## FeCo3Si2 (C2/m, no. 12), 41% unlike-species pairs, C2/m ordering
GGA-PBEsol results
calculated density: 7.717 g cm⁻³
nearest-neighbor distance averaged over all atoms: 2.307 Å
a-axis length: 11.49 Å
b: 3.909 Å
cell parameter along the c axis: 6.569 Å
angle between the a and c axes of the conventional cell: 122.6 degrees

## LaAuPb (P63mc), +0.75% shear strain between [1-100] and [0001]
r²SCAN results
lowest optical-branch frequency at the BZ center (negative for an imaginary mode): 52.78 cm⁻¹

## TbPtSb (F-43m)
GGA-PBEsol results
a-axis length: 6.542 Å
calculated density: 11.29 g cm⁻³
nearest-neighbor distance averaged over all atoms: 2.833 Å

## H8N2ClF (F-43m, no. 216)
r²SCAN results
E_f: -0.76 eV per atom

## TiNbMo14 (Cmmm, no. 65), +3% [001] uniaxial strain, lateral dimensions fixed
GGA-PBEsol results
remark: doubtful
E_strained − E_unstrained: 16.39 meV atom⁻¹

## CuInSn6 (R-3, no. 148), -3.6% [1-100] uniaxial strain, lateral dimensions fixed
r²SCAN results
DOS near EF (about ±0.2 eV): 0.470 states/eV per atom
longitudinal stress in uniaxial tension (+) or compression (−): -2.876 GPa

## FeNi4Cd3 (P4/mmm, no. 123)
MACE-MPA-0 (machine-learned potential) results
G_VRH: 39.81 GPa
Young's modulus E in the Hill approximation: 107.3 GPa
C11: 151.8 GPa
C12: 97.05 GPa
C13: 108.8 GPa
C33: 126.7 GPa

## FeCuSe3 (R-3, no. 148)
HSE results
magnetic moment: 0.00 μB/atom

## Re2AlGaSi2 (I-4m2, no. 119)
TASK results
remark: doubtful
hole effective mass (harmonic mean over directions): 0.255 mₑ

## BaSrAgBi (F-43m, no. 216)
HSE results
calculated VBM–CBM gap: 0.26 eV

## Si3CSe8 (C2, no. 5)
GGA-PBEsol results
total (electronic + ionic) dielectric constant: 7.7

## Pb4SnS5 (R-3m, no. 166)
GGA-PBEsol results
volume: 25.3 Å^3/atom

## Ag6Cu (C2/m, no. 12), +1.8% [100]/[010] shear strain
r²SCAN results
nearest-neighbor distance averaged over all atoms: 2.757 Å
d_min(Cu–first shell): 2.734 Å
d_max from Cu to its first coordination shell: 2.937 Å

## CH4N2Se (Pmc2_1, no. 26), +1.8% [100]/[001] shear strain
EV93 results
calculated smallest direct gap: 3.078 eV

## BaLaMn2S5 (P4/mmm, no. 123), 8 GPa
GGA-PBEsol results
magnetic moment: 0.72 μB/atom

## rocksalt RbF (Fm-3m, no. 225), ε_[001] = +2%, uniaxial
GGA-PBEsol results
remark: without LO-TO splitting
maximum zone-center phonon frequency (no LO-TO splitting): 155 cm⁻¹
experiment: unstrained RbF (Fm-3m): highest zone-centre phonon 156 cm⁻¹ (far-infrared reflection)